{"formula": "Rb2GeBr2I2", "sg": "No. 139", "xc": "PET-OMat-S (machine-learned potential)", "volume per atom [Å³/atom]": 41.5}
{"formula": "CsMg2Ca2As3", "sg": "Pmmm", "xc": "DFT-PBEsol", "volume per atom [Å³/atom]": 30.6}
{"formula": "BaMgCu", "sg": "P4/nmm", "case": "-2% biaxial strain in the (001) plane", "xc": "DFT-PBEsol", "volume per atom [Å³/atom]": 28.1}
{"formula": "BaCaTi2O6", "sg": "Pmm2", "case": "-1.2% biaxial strain in the (100) plane", "xc": "MACE-MPA-0 (machine-learned potential)", "volume per atom [Å³/atom]": 12.5}
{"formula": "Cd2Hg2STe3", "sg": "No. 156", "xc": "rev-vdW-DF2", "volume per atom [Å³/atom]": 33.9}
{"formula": "C12H24N2S2", "sg": "P-1", "case": "at 4.5 GPa", "xc": "PET-OMat-S+D3(BJ) (machine-learned potential)", "volume per atom [Å³/atom]": 7.1}
{"formula": "PtLi", "sg": "No. 59", "xc": "SCAN+rVV10", "volume per atom [Å³/atom]": 13.6, "experiment": "PtLi (P-6m2): volume 13.62 Å³/atom (diffraction)"}
{"formula": "NiTe5", "sg": "Cmmm", "xc": "DFT (LDA)", "volume per atom [Å³/atom]": 27.2}
{"formula": "Pt4S", "sg": "No. 114", "xc": "DFT-PBEsol", "volume per atom [Å³/atom]": 14.9}
{"formula": "C16H6N4O4", "sg": "No. 4", "case": "at 4.5 GPa", "xc": "PET-OMAD-S+D3(BJ) (machine-learned potential)", "volume per atom [Å³/atom]": 8.7, "experiment": "C16H6N4O4 (P21) at ambient pressure: volume 10.83 Å³/atom (100 K, diffraction)"}
{"formula": "MnPd4Pt", "sg": "No. 12", "case": "(001) biaxial strain, ε = +1%", "xc": "CHGNet 0.3.0 (machine-learned potential)", "volume per atom [Å³/atom]": 15.4}
{"formula": "YCu2BiO2Se2", "sg": "Cm", "xc": "DFT-PBEsol", "volume per atom [Å³/atom]": 16.3}
{"formula": "HfCoGe", "sg": "No. 62", "case": "(001) biaxial strain, ε = -1.2%", "xc": "DFT-PBEsol", "volume per atom [Å³/atom]": 14.5}
{"formula": "Al3S4", "sg": "No. 12", "xc": "r2SCAN+D4", "volume per atom [Å³/atom]": 17.3}
{"formula": "Mn2SnGe", "sg": "No. 107", "case": "(001) biaxial strain, ε = +3%", "xc": "HISS", "volume per atom [Å³/atom]": 15.4}
{"formula": "NbWS5", "sg": "No. 11", "xc": "GFN1-xTB (tight binding)", "volume per atom [Å³/atom]": 16.5}